Calculations on cubic HgSr in No. 221 with WC yield a mean density of states in a window of roughly ±0.2 eV centred on EF of 0.684 states/eV per atom and a mean Fermi velocity ⟨vF⟩ of 6.018 10⁵ m/s. Calculations on TiTaGe2Si2 in F222 with GGA-PBE yield a mean density of states in a window of roughly ±0.2 eV centred on EF of 0.289 states/eV per atom. Calculations on hexagonal CInV2 in No. 194 (-1.5% isotropic strain within the (0001) plane) with GGA-PBEsol yield a mean density of states in a window of roughly ±0.2 eV centred on EF of 0.607 states/eV per atom, an E_strained − E_unstrained of 6.669 meV per atom and an average in-plane normal stress (+ tensile, − compressive) of -5.616 GPa. With GGA-PBE, we obtain for cubic Al2CoRu in No. 225 ([111] axis strained by -2.4%, remaining dimensions unchanged) a mean density of states in a window of roughly ±0.2 eV centred on EF of 0.500 states/eV per atom, a mean Fermi velocity ⟨vF⟩ of 4.764 10⁵ m/s, an E_strained − E_unstrained of 8.619 meV per atom and a uniaxial stress (+ tensile, − compressive) of -9.499 GPa. With GGA-PBEsol, we obtain for hexagonal La8Te in No. 189 (+4.5% isotropic strain within the (11-20) plane) a mean density of states in a window of roughly ±0.2 eV centred on EF of 1.505 states/eV per atom, an E_strained − E_unstrained of 19.41 meV per atom and an average in-plane normal stress (+ tensile, − compressive) of 2.001 GPa. With DFT-LDA, we obtain for a sheet of NbSe2Te2Zr a mean density of states in a window of roughly ±0.2 eV centred on EF of 0.533 states/eV per atom. Calculations on tetragonal perovskite SRO in No. 140 (+1% isotropic strain within the (001) plane) with vdW-DF-C09 yield a mean density of states in a window of roughly ±0.2 eV centred on EF of 0.636 states/eV per atom, a spin polarization near the Fermi level of -16.69 % and a largest local magnetic moment (spin contribution) of 0.959 Bohr magnetons. Experiment gives unstrained SrRuO3 (Pnma) an ordered moment of 1.4 μB (for Ru, neutron powder diffraction). With DFT-LDA, we obtain for CoPt2Si6 in P-3m1 a mean density of states in a window of roughly ±0.2 eV centred on EF of 0.182 states/eV per atom. With PBEsol+SOC, we obtain for rhombohedral AlClLiP in No. 160 a mean density of states in a window of roughly ±0.2 eV centred on EF of 0.385 states/eV per atom and a mean Fermi velocity ⟨vF⟩ of 2.373 10⁵ m/s. Calculations on trigonal C3GePb4 in No. 156 with DFT-LDA yield a mean density of states in a window of roughly ±0.2 eV centred on EF of 0.324 states/eV per atom. With rev-vdW-DF2, we obtain for Nb3Co3SnGeSi2 in Pm a mean density of states in a window of roughly ±0.2 eV centred on EF of 0.885 states/eV per atom. Calculations on Ni3ISn2N in R3m with DFT-LDA yield a mean density of states in a window of roughly ±0.2 eV centred on EF of 0.458 states/eV per atom. With r2SCAN meta-GGA, we obtain for B2 TiRu in Pm-3m a mean density of states in a window of roughly ±0.2 eV centred on EF of 0.226 states/eV per atom and a mean Fermi velocity ⟨vF⟩ of 7.437 10⁵ m/s. With rSCAN, we obtain for Fe in Fm-3m (remark: doubtful) a mean density of states in a window of roughly ±0.2 eV centred on EF of 1.580 states/eV per atom and a mean Fermi velocity ⟨vF⟩ of 3.812 10⁵ m/s. Calculations on rock-salt scandium nitride (-2.4% strain applied along the [110] axis) with RPBE yield a mean density of states in a window of roughly ±0.2 eV centred on EF of 0.019 states/eV per atom, an E_strained − E_unstrained of 8.152 meV per atom and a uniaxial stress (+ tensile, − compressive) of -9.169 GPa. Calculations on hexagonal O4TiW in No. 187 (lattice fixed to that of WMoO4) with r2SCAN meta-GGA (remark: doubtful) yield a mean density of states in a window of roughly ±0.2 eV centred on EF of 0.139 states/eV per atom. With MS2, we obtain for rhombohedral Li2Rh4ScV in No. 166 a mean density of states in a window of roughly ±0.2 eV centred on EF of 0.617 states/eV per atom. With GGA-PBE, we obtain for trigonal As2BaPt2Sr in No. 164 a mean density of states in a window of roughly ±0.2 eV centred on EF of 0.691 states/eV per atom. With GGA-PBE, we obtain for rhombohedral Hf2N5NbTi2 in No. 160 (-0.5% isotropic strain within the (0001) plane) a mean density of states in a window of roughly ±0.2 eV centred on EF of 0.367 states/eV per atom, an E_strained − E_unstrained of 0.753 meV per atom and an average in-plane normal stress (+ tensile, − compressive) of -2.302 GPa. With DFT-LDA, we obtain for orthorhombic N2NbTa in No. 44 a mean density of states in a window of roughly ±0.2 eV centred on EF of 0.079 states/eV per atom. Calculations on trigonal N3NbTaV in No. 156 (+1% strain applied along the [1-100] axis) with PW91 yield a mean density of states in a window of roughly ±0.2 eV centred on EF of 0.118 states/eV per atom. Calculations on hexagonal CoTa in No. 187 with rSCAN yield a mean density of states in a window of roughly ±0.2 eV centred on EF of 0.943 states/eV per atom, a mean Fermi velocity ⟨vF⟩ of 3.230 10⁵ m/s, a spin polarization near the Fermi level of -28.16 % and a largest local magnetic moment (spin contribution) of 1.198 Bohr magnetons. Calculations on orthorhombic Nb2O6SrTa in No. 38 (+0.8% strain applied along the [001] axis) with GGA-PBE yield a mean density of states in a window of roughly ±0.2 eV centred on EF of 0.299 states/eV per atom. With DFT-LDA, we obtain for monoclinic As2Cl2SnV in No. 10 (pressure: 2 GPa) a mean density of states in a window of roughly ±0.2 eV centred on EF of 0.568 states/eV per atom, a spin polarization near the Fermi level of 26.66 % and a largest local magnetic moment (spin contribution) of 0.434 Bohr magnetons. With vdW-DF-C09, we obtain for cubic CoFeNi2 in No. 216 a mean density of states in a window of roughly ±0.2 eV centred on EF of 1.124 states/eV per atom, a mean Fermi velocity ⟨vF⟩ of 2.222 10⁵ m/s, a spin polarization near the Fermi level of -65.39 % and a largest local magnetic moment (spin contribution) of 2.678 Bohr magnetons. Calculations on ZrHf3Si4 in Pmm2 (on the lattice of ZrTa3Si4) with GGA-PBEsol (remark: doubtful) yield a mean density of states in a window of roughly ±0.2 eV centred on EF of 0.597 states/eV per atom. Calculations on orthorhombic BFeNi in No. 69 with DFT-LDA yield a mean density of states in a window of roughly ±0.2 eV centred on EF of 0.974 states/eV per atom, a spin polarization near the Fermi level of -12.58 % and a largest local magnetic moment (spin contribution) of 1.392 Bohr magnetons. With DFT-LDA, we obtain for WMo3N4 in P-6m2 (+2% uniaxial strain along [1-100]) a mean density of states in a window of roughly ±0.2 eV centred on EF of 0.365 states/eV per atom, an E_strained − E_unstrained of 6.601 meV per atom and a uniaxial stress (+ tensile, − compressive) of 10.92 GPa. Calculations on cubic Cu4ScY3 in No. 229 with GGA-PBE yield a mean density of states in a window of roughly ±0.2 eV centred on EF of 0.659 states/eV per atom. With PW91, we obtain for LuNi2 Laves phase (-0.8% strain applied along the [001] axis) a mean density of states in a window of roughly ±0.2 eV centred on EF of 0.671 states/eV per atom. Calculations on Sr2CdAlBi4 in I-4m2 (-4.5% biaxial strain in the (001) plane, other dimensions held) with GGA-PBE yield a mean density of states in a window of roughly ±0.2 eV centred on EF of 0.286 states/eV per atom, an E_strained − E_unstrained of 45.63 meV per atom and an average in-plane normal stress (+ tensile, − compressive) of -5.524 GPa. Calculations on orthorhombic BaO6Ru2Sr in No. 38 with GGA-PBE yield a mean density of states in a window of roughly ±0.2 eV centred on EF of 0.641 states/eV per atom.